Computed values

Al1 As1 In5 P5 in P3m1, #156, in the Ga5AlP5As lattice; SCAN; electron effective mass m*: 0.37 m₀
Al3 Ga2 P8 Sc3 in Cmm2, #35; r²SCAN; heat of formation: -0.8 eV/atom
Mo2RhAl in P4/mmm; GGA-PBEsol; compression modulus: 233 GPa
Ag2 Cd1 S2 Se1 Sn1 Te1 in Cm, #8, uniaxially strained by -1.2% along [010]; GGA-PBEsol; strain energy per atom: 0.530 meV per atom; axial stress under uniaxial loading (tensile positive): -0.494 GPa
Mo2 O8 Ta1 W1 in P2/m, #10, applied [100]–[001] shear of +3.38%; r²SCAN; theoretical band gap: 0.0 eV
Cu1 Pb1 Sr1 in P63/mmc, #194, in the SrCuGe lattice; GGA-PBEsol; compression modulus: 102 GPa
C2 In2 Mn1 Mo3 in P3m1, #156; PBEsol+DMFT; long-time d-shell moment in the paramagnet (maximum over sites): 1.980 μ_B; largest equal-time local magnetic moment of any d shell: 2.673 μ_B
Al5 B2 N8 Sc1 in P3m1, #156; TM; atomic volume: 10 Å³ per atom
Ag1 As1 Cu2 S3 Se1 in Cm, #8; MACE-MPA-0 (machine-learned potential); heat of formation: -0.2 eV/atom
Au1 Ba6 Ni1 in P-31c, #163; r²SCAN; atomic volume: 51 Å³ per atom
Ta3Ru4Zn in R-3m; PET-OMat-S (machine-learned potential); heat of formation: -0.4 eV/atom
As1 P2 Se1 Y4 in P2/m, #10; GGA-PBEsol (remark: without LO-TO splitting); highest phonon wavenumber at q = 0 (without LO–TO splitting): 306 cm^-1
C1 Te14 in R-3m, #166; DD-r2SCANH; optical absorption threshold at 10 per micron: 1.743 eV; optical reflectivity at a wavelength of 589 nm: 37.91 %; real part of the complex refractive index at 589 nm: 3.992; extinction coefficient k at 589 nm: 0.892; real part of the complex refractive index at 193 nm: 1.573; extinction coefficient k at 193 nm: 0.964
Mg2Cd2HgTe5 in Cm, +2% biaxial strain in the (001) plane, other dimensions held; DFT-LDA; theoretical band gap: 0.8 eV
Ag2 Cu1 In1 S4 in I-42m, #121, biaxial ε_∥ = -0.8%, (001) plane; r²SCAN; (001) out-of-plane strain: 1.123 %
C14H4S12 in P-1, #2, biaxial ε_∥ = +2.4%, (010) plane; r2SCAN+D3(BJ)-ATM; atomic volume: 16 Å³ per atom [experiment: unstrained C14H4S12 (P-1): volume 15.67 Å³/atom (292 K, diffraction)]